At the r²SCAN level, La₈Si₅ON₁₄ in No. 2 shows a ⟨V_Bader⟩(La) of 19.2 Å3, a ⟨V_Bader⟩(Si) of 3.2 Å3, a ⟨V_Bader⟩(O) of 14.7 Å3 and a ⟨V_Bader⟩(N) of 16.0 Å3.
According to r2SCAN shifted to the HSE06 gap, BaBiO₂Cl in No. 63 has a n∞ of 1.98, an optical dielectric constant of 3.91, a n at 589 nm of 2.03, a long-wavelength refractive-index anisotropy of 0.110, a birefringence Δn at 589 nm of 0.121 and an Abbe number of 28.
At the r2SCAN+rVV10 shifted to the HSE06 gap level, 3R-Lu₂CCl₂ shows a n∞ of 2.56, an optical dielectric constant of 6.55, a n at 589 nm of 2.77, a long-wavelength refractive-index anisotropy of 0.335, a birefringence Δn at 589 nm of 0.396 and a lowest photon energy with direct absorption coefficient α_dir ≥ 1 μm⁻¹ of 1.85 eV.
According to r²SCAN, Zr₃CoRu₂ in No. 123 has a ΔHf of -0.6 eV atom⁻¹.
According to r2SCAN+rVV10 shifted to the HSE06 gap, ZrNBr in R-3m has a n∞ of 2.39, an optical dielectric constant of 5.73, a n at 589 nm of 2.49, a long-wavelength refractive-index anisotropy of 0.056, a birefringence Δn at 589 nm of 0.078 and a lowest photon energy with direct absorption coefficient α_dir ≥ 1 μm⁻¹ of 3.58 eV.
At the r²SCAN level, C15 YbCo₂ shows a volume of 15 Å³/atom. In experiments on it, the volume is 15.04 Å³/atom (diffraction).
At the r²SCAN level, SrPd₃AuIn in No. 187 shows a ⟨V_Bader⟩(Sr) of 19.3 Å3, a ⟨V_Bader⟩(Pd) of 21.0 Å3, a ⟨V_Bader⟩(Au) of 21.9 Å3 and a ⟨V_Bader⟩(In) of 18.3 Å3.
According to r2SCAN+rVV10, C₁₀H₈CdN₂O₂S₂ in No. 14 has a volume of 11 Å³/atom.
According to r²SCAN, FeRh6Ga in C2/m has a Drude plasma frequency of 2.42 eV, a root-mean-square Fermi velocity of 2.07 ×10⁵ m/s, a ρλ of 19.9 ×10⁻¹⁶ Ω m², a lowest plasma frequency ωp of 2.20 eV, a largest principal plasma frequency of 2.59 eV and a resistivity scaling figure of merit ρλ for the best axis of 17.4 ×10⁻¹⁶ Ω m².
At the r²SCAN level, IrZn4Ga in C2/c shows a ⟨ε2^inter⟩ (800–2500 nm) of 37.
According to r²SCAN, silver indium diphosphate in No. 14 has a 11 component of the elastic stiffness tensor in Voigt notation of 160 GPa, a 12 component of the elastic stiffness tensor in Voigt notation of 60.8 GPa, a 13 component of the elastic stiffness tensor in Voigt notation of 69.1 GPa, a 22 component of the elastic stiffness tensor in Voigt notation of 84.3 GPa, a 23 component of the elastic stiffness tensor in Voigt notation of 60.4 GPa and a 33 component of the elastic stiffness tensor in Voigt notation of 128 GPa.
According to r2SCAN+rVV10, C₁₄H₂₂N₂NiO₄S₄ in No. 2 has a Ni quadrupolar coupling magnitude of 48.2 MHz and a position of the highest-frequency peak in the nickel NQR spectrum of 24.1 MHz.
According to r²SCAN, NiIrPt2 in R3m has a DOS(EF) (with SOC) of 1.01 per eV per atom and a cohesive energy including spin-orbit coupling of 5.32 eV atom⁻¹.
At the r2SCAN+rVV10 level, Ba₂Au₂SbAs in No. 187 shows a Ba 5d PDOS at EF (states/eV/Ba atom) of 0.031, an Au 5d PDOS at EF (states/eV/Au atom) of 0.020, a Sb 5s PDOS at EF (states/eV/Sb atom) of 0.009, a Sb 5p PDOS at EF (states/eV/Sb atom) of 0.088, an As 4s PDOS at EF (states/eV/As atom) of 0.012 and an As 4p PDOS at EF (states/eV/As atom) of 0.056.
According to r²SCAN, Fe₃RhIr₆ in No. 11 has a Rh-projected spin moment magnitude from a calculation with spin-orbit coupling of 0.18 Bohr magnetons.
At the r²SCAN level, Cu₂CdSiTe₂S₂ in No. 5 shows a me* (DOS) of 0.16 m_e, an effective conduction band density of states (300 K) of 1.6e+18 cm^-3, a gap to the next-higher conduction band of 0.68 eV, a valence-band hole effective mass of 0.51 m_e, a density-of-states mass md* for holes of 0.75 m_e and a VB effective density of states at room temperature of 1.6e+19 cm^-3.
According to r²SCAN, La₃Pd₄Ge₄ in No. 71 has a real part of the relative permittivity at 633 nm of 0.33 and a dielectric loss factor ε″ at 633 nm wavelength of 8.9.
According to r²SCAN, La₄CuSi₃ in No. 25 has a Cu-site Vzz of 6.24 ×10²¹ V/m², a Cu quadrupolar asymmetry parameter ηQ of 0.61, a Cu quadrupolar coupling magnitude of 33.2 MHz and a position of the highest-frequency peak in the copper NQR spectrum of 17.6 MHz.
According to r2SCAN+rVV10, K3Ca2UTe6 in C2/m has an E(VB) − E(VB−1) in the spin channel of the valence-band maximum of 0.00 eV.
At the r²SCAN level, SrCuScTeS2 in Cmcm shows a calculated minimum direct band gap of 0.51 eV and a calculated band gap including spin-orbit coupling of 0.46 eV.
According to r²SCAN, CoNiIr in C2/m has a Fermi-level density of states of 0.96 per eV per atom.
According to r²SCAN, Ru₂SbAs₃ in No. 6 has an electron occupation of the 4s subshell per arsenic atom of 1.7, a band center ε_4s − E_VBM of occupied As states of -10.97 eV, an electron occupation of the 4p subshell per arsenic atom of 3.3 and a band center ε_4p − E_VBM of occupied As states of -3.39 eV.
According to r2SCAN+rVV10, Sr₂BrCl₃ in No. 38 has a Sr–Cl nearest-neighbor distance of 2.87 Å and a Sr–Br nearest-neighbor distance of 3.02 Å.
According to r²SCAN, Ca2Ag3GaGe4 in P-4m2 has an avg. Bader charge (Ca) of 1.44 e, an avg. Bader charge (Ag) of -0.45 e, an avg. Bader charge (Ga) of 0.20 e and an avg. Bader charge (Ge) of -0.43 e.